| compound | symmetry | case | theory | net moment [μB per atom] | lab value |
|---|---|---|---|---|---|
| cubic CuAl₂O₄ (copper(II) aluminate) | Fd-3m | +1% uniaxial strain along [001] | PBEsol | 0.1 | - |
| orthorhombic V₂Pd₃Au₃ | Fmmm | - | r2SCAN | 0.7 | - |
| monoclinic CoNi₄Cu₃ | P2/m | +1% biaxial strain in the (001) plane | WC | 0.4 | - |
| trigonal PbMoF₆ | P312 | - | PBEsol+SOC | 0.2 | - |
| tetragonal Ti₂Fe₂Ir₂SnAl | P-4m2 | -3% uniaxial strain along [110] | r2SCAN | 0.1 | - |
| Ca2VO4 | Pbam | spins alternating (010) planes | HSE06 | 0.0 | - |
| rhombohedral Ca₂In₃MnS₈ | R-3m | - | LDA | 0.1 | - |
| cubic ordered Hf₀.₅Zr₀.₅Fe₂ | F-43m | - | LDA | 0.7 | - |
| tetragonal MnNiAl₂ | P4/mmm | - | PBEsol | 0.5 | Ni0.5Mn0.5Al (alloy, Pm-3m): saturation moment per atom 0.385 μB (4 K, vibrating sample magnetometry) |
| KReBr6 | R-3 | - | LDA | 0.2 | - |
| Ni3Mg | I4/mmm | on the lattice of Pd3Mg | r2SCAN | 0.4 | - |
| cubic SrCrF₆ | Fm-3m | - | MS-B86bl | 0.2 | - |
| Mn2IrO4 | Cmmm | - | LDA | 1.3 | - |
| hexagonal Sr₃MnN₃ | P6₃/m | - | MS-PBEl | 0.2 | - |
| tetragonal HfPtMn | I4mm | - | PBEsol+SOC | 0.0 | - |
| tetragonal Fe₄CoPdAu₂ | I4/mmm | - | r2SCAN | 1.7 | - |